First-principles data

Crystal & Symmetry & System & Functional & Remark & Volume [Å³/atom] & experiment \\
\hline
BiNaS$_2$ & R-3m, rhombohedral & at 3 GPa & PET-OMat-S+D3(BJ) (machine-learned potential) & - & 21.9 & - \\
LiRhO2 & R-3m & - & PBEsol & - & 11.6 & - \\
ZrHf$_3$O$_8$ & P1, triclinic & - & MACE-MPA-0 (machine-learned potential) & - & 11.4 & - \\
Bi-II & - & - & CHGNet 0.3.0 (machine-learned potential) & doubtful & 33.9 & Bi (R-3m): volume = 34.99 Å³/atom (4 K, diffraction) \\